DFT results

In the lab, unstrained NiAs2 (Pnnm) shows a volume of 16.29 Å³/atom (diffraction). Calculations on beta-NiAs2 (+2.4% uniaxial strain along [010]) with PBEsol yield an average volume per atom of 16.2 Å3/atom.
Calculations on monoclinic ordered In0.375Ga0.625P in Pm with PBEsol yield an average volume per atom of 21.9 Å3/atom.
With rev-vdW-DF2, we obtain for tetragonal ordered CrSe0.5Te0.5 in P4mm an average volume per atom of 20.2 Å3/atom.
With PBEsol, we obtain for rhombohedral InScO3 in R3c (at 10 GPa) an average volume per atom of 11.6 Å3/atom.
Calculations on tetragonal Pb2RuNbO6 in P4/mmm with SevenNet-l3i5 (machine-learned potential) yield an average volume per atom of 13.4 Å3/atom.
Calculations on In5Sn7 in I4mm with PBE yield an average volume per atom of 31.0 Å3/atom.
In experiments on Sb (R-3m), the volume is 29.99 Å³/atom (78 K, diffraction). Calculations on cubic Sb in Im-3m with PET-OMAD-S (machine-learned potential) yield an average volume per atom of 25.9 Å3/atom.
With PBEsol, we obtain for monoclinic ordered Sn0.5Si0.5O2 in Pc (-2% biaxial strain in the (001) plane) an average volume per atom of 14.7 Å3/atom.
With GFN1-xTB (tight binding), we obtain for Al3PAs2 in I-4m2 (+2.25% uniaxial strain along [100]) an average volume per atom of 21.7 Å3/atom.
Calculations on Fe3CoPdNi in Cm (+1.2% uniaxial strain along [001]) with EAM (force field) yield an average volume per atom of 12.1 Å3/atom.
Measurements on unstrained WSi2 (I4/mmm) find a volume of 13.48 Å³/atom (diffraction). With r2SCAN, we obtain for hexagonal WSi2 in P6222 (-4.5% biaxial strain in the (0001) plane) an average volume per atom of 12.5 Å3/atom.
Calculations on tetragonal ThNi2Ge2 in I4/mmm (-0.75% biaxial strain in the (001) plane) with PBEsol yield an average volume per atom of 16.3 Å3/atom.
Measurements on unstrained Cu2FeSnS4 (P-42m) find a volume of 19.84 Å³/atom (diffraction). Calculations on Cu2FeSnS4 in Fmm2 (+1% uniaxial strain along [100]) with MACE-MPA-0 (machine-learned potential) yield an average volume per atom of 20.2 Å3/atom.
When unstrained Ag (P63/mmc) is measured, the volume is 17.81 Å³/atom (diffraction). With EAM (force field), we obtain for hexagonal close-packed Ag (+3% biaxial strain in the (0001) plane) an average volume per atom of 17.7 Å3/atom.
As measured, unstrained Si (Fd-3m) has a volume of 20.02 Å³/atom (298 K, diffraction). With r2SCAN, we obtain for beta-tin Si (-2.4% uniaxial strain along [110]) an average volume per atom of 15.0 Å3/atom.
With PBE, we obtain for monoclinic ordered Ta0.5Nb0.5N in C2/m (+3% biaxial strain in the (001) plane) an average volume per atom of 11.2 Å3/atom.